{"formula": "Ba2CuO3", "sg": "C2/m", "xc": "TM", "D(E) averaged from about 0.4 eV below to about 0.4 eV above E_F [states/eV per atom]": 0.138}
{"formula": "NbCo2Ni", "sg": "R-3m", "xc": "DFT-PBEsol", "total magnetic moment per atom [μB/atom]": 0.1}
{"formula": "V9W", "sg": "P21/m", "xc": "DFT-HSE06", "D(E) averaged from about 0.4 eV below to about 0.4 eV above E_F [states/eV per atom]": 1.160}
{"formula": "Ag3O4", "case": "(010) film, about 9 Å thick, with S for the outermost O", "xc": "DFT-r2SCAN", "workfunction [eV]": 5.9}
{"formula": "CaGa4O7", "sg": "C2/c", "case": "C on the Ga site (site 2 of 2), site fraction 1/8", "xc": "DFT-HSE06", "substitutional energy [eV]": 4.4}
{"formula": "V2Ir3Zn", "sg": "P4/mmm", "case": "Cu on the Zn site, site fraction 1/4", "xc": "DFT-HSE06", "D(E) averaged from about 0.4 eV below to about 0.4 eV above E_F [states/eV per atom]": 0.615}
{"formula": "B2 CoSi", "xc": "N12", "D(E) averaged from about 0.4 eV below to about 0.4 eV above E_F [states/eV per atom]": 0.718, "electron spin polarization in an energy window around E_F [%]": -35.26, "largest on-site spin moment [μB]": 0.480}
{"formula": "FeZn6", "sg": "Fm-3m", "case": "Co substituting for Fe, 1 in 4", "xc": "DFT-PBEsol", "substitutional energy [eV]": 0.0}
{"formula": "Sr2In4O7N", "sg": "P1", "case": "far pair", "xc": "DFT-r2SCAN", "minimum N–N separation [Å]": 3.911}
{"formula": "BaPtSn3", "sg": "I4mm", "case": "Ga on the Sn site (8-fold site), site fraction 1/15", "xc": "DFT-r2SCAN", "substitutional energy [eV]": 0.1}
{"formula": "BGO (Bi4Ge3O12)", "case": "Ag on the Ge site, site fraction 1/6", "xc": "r²SCAN+D3(BJ)-ATM", "total magnetization of the cell [μB]": 1, "largest on-site spin moment [μB]": 0.085}
{"formula": "TiTaMo3", "sg": "Fmm2", "case": "(010) face, 4.5 Å slab", "xc": "r²SCAN+SOC", "workfunction [eV]": 4.6}
{"formula": "MnFeB2", "sg": "Amm2", "case": "(010) face, 4.3 Å slab", "xc": "DFT-PBEsol", "D(E) averaged from about 0.2 eV below to about 0.2 eV above E_F [states/eV per atom]": 0.802, "electron spin polarization in an energy window around E_F [%]": -35.33, "largest on-site spin moment [μB]": 2.578}
{"formula": "FeAs4", "sg": "C2/m", "case": "(001) face, 18.6 Å slab", "xc": "DFT-PBEsol", "workfunction [eV]": 4.8}
{"formula": "TaMoReSe6", "sg": "Cm", "case": "sheet, 2 layers", "xc": "rVV10", "remark": "doubtful", "electron affinity (EA) [eV]": 4.3}
{"formula": "MgVRu2", "sg": "P4/mmm", "case": "neutral vacancy on the Ru sublattice, pure-element reservoirs, 32-atom supercell", "xc": "PET-OMat-S (machine-learned potential)", "ΔE_f [eV]": 1.6}
{"formula": "Ba2Nb5O9", "sg": "P4/mmm", "case": "Ta on the Nb site (5-fold site), site fraction 1/10", "xc": "DFT-r2SCAN", "D(E) averaged from about 0.4 eV below to about 0.4 eV above E_F [states/eV per atom]": 0.176}
{"formula": "Ni6TiSi2Ge2", "sg": "Amm2", "xc": "LAK", "theoretical bandgap [eV]": 0.0}
{"formula": "Li2AgTlCl6", "sg": "R3", "case": "Ti on the Tl site, site fraction 1/4", "xc": "DFT (LDA)", "remark": "doubtful: it includes the strain energy of another functional's geometry", "substitutional energy [eV]": -3.7}
{"formula": "Sc5Se4", "sg": "I4/m", "xc": "HISS", "D(E) averaged from about 0.4 eV below to about 0.4 eV above E_F [states/eV per atom]": 0.618}
{"formula": "Mg2Hf2Ti", "sg": "I4/mmm", "case": "(110) face, 6.4 Å slab", "xc": "r²SCAN+SOC", "workfunction [eV]": 3.7}
{"formula": "SnGeSSe3", "sg": "Cm", "xc": "vdW-DF2", "remark": "doubtful: it includes the strain energy of another functional's geometry", "E_form [eV/atom]": -0.1}
{"formula": "Hf2Zr2CN", "sg": "Cmmm", "case": "(100) surface, 7.5 Å film", "xc": "GAM", "theoretical bandgap [eV]": 0.0}
{"formula": "PbSbO2I", "sg": "Cmcm", "case": "(100) face, 5.7 Å slab", "xc": "DFT-PBEsol", "ionization potential [eV]": 6.2}
{"formula": "YbCeSe3", "sg": "Cmcm", "xc": "DFT-PBEsol", "lattice constant a [Å]": 3.978, "unit-cell parameter b [Å]": 13.15, "unit-cell edge length c [Å]": 9.614, "density ρ [g/cm³]": 7.263, "mean nearest-neighbor separation [Å]": 2.796, "shortest interatomic distance [Å]": 2.724, "expt.": "a = 4.023, b = 13.065, c = 9.885 Å (on the paper's own axes)"}
{"formula": "RuAl2", "sg": "I4/mmm", "case": "(101) face, 8.8 Å slab", "xc": "rMGGAC", "workfunction [eV]": 4.4}
{"formula": "Na2CdGeO4", "sg": "I-4", "xc": "DFT-HSE06", "theoretical largest E_g near the Fermi energy [eV]": 3.814, "theoretical HOMO-LUMO gap [eV]": 3.814}
{"formula": "AuIn", "sg": "P63/mmc", "xc": "optB88-vdW", "D(E) averaged from about 0.4 eV below to about 0.4 eV above E_F [states/eV per atom]": 0.401}
{"formula": "Co3NiCu2", "sg": "P-6m2", "case": "(11-20) face, 4.9 Å slab", "xc": "HISS", "workfunction [eV]": 4.3}
{"formula": "U3ReO12", "sg": "Im-3m", "xc": "DFT-PBEsol", "volume per atom [Å3/atom]": 17}
{"formula": "NaCdAs", "sg": "Pnma", "case": "(001) face, 8.0 Å slab", "xc": "WC", "surface energy per unit area [J/m^2]": 0.6}
{"formula": "CaMgNiGe2", "sg": "I-4m2", "case": "Sr substituting for Ca, 1 in 5", "xc": "DFT-HSE06", "substitutional energy [eV]": 0.1}